DFT results

Q: What does DFT-PBEsol give for zincblende AlP (pressurized to 1.5 GPa)?
A: The lattice constant a is 5.437 Å, the theoretical density is 2.395 g/cm^3, the average distance from each atom to its closest neighbor is 2.354 Å, the shortest Al–neighbor distance in the first coordination shell is 2.354 Å, the distance from Al to its farthest first-shell neighbor is 2.354 Å and the ΔV/V is -1.652 %.
In experiments on AlP (F-43m) at ambient pressure, a = 5.467 Å. In experiments on AlP (cubic, F-43m) at ambient pressure, the density is 2.4 g/cm³ (300 K).

Task: estimate the HSE06@PBE result for cubic K₃P (potassium phosphide) [Fm3̄m, no. 225].
Answer: theoretical lowest direct bandgap 1.751 eV